Simulation summary

## FeTe2 [Pa-3, #205]
r²SCAN results
calculated band gap with spin-orbit coupling: 0.00 eV
experiment: FeTe2 (Pnnm): band gap 0.35 eV (electrical transport)

## tetragonal InTe
r2SCAN+rVV10 results
calculated band gap with spin-orbit coupling: 0.00 eV
experiment: band gap 0.22 eV (polycrystal, optical absorption)

## ThSiS [I4/mmm, #139]
r²SCAN results
calculated band gap with spin-orbit coupling: 0.00 eV

## Sc5Bi4Se [I4/mmm, #139]
r2SCAN+rVV10 results
calculated band gap with spin-orbit coupling: 0.00 eV

## Hf4BN3 [Pm-3m, #221]
r²SCAN results
calculated band gap with spin-orbit coupling: 0.00 eV

## AuTe2Cl [Cmcm, #63]
r2SCAN+rVV10 results
calculated band gap with spin-orbit coupling: 0.00 eV